First-principles data

Task: estimate the PBE result for A15 V<sub>3</sub>Si (Pm-3n).
Answer: unit-cell parameter a 4.702 Å, theoretical density 5.778 g/cc and mean distance to the closest neighbouring atom 2.421 Å
In experiments on V3Si (Pm-3n), a = 4.71 Å and the density is 5.74 g/cm³ (cubic).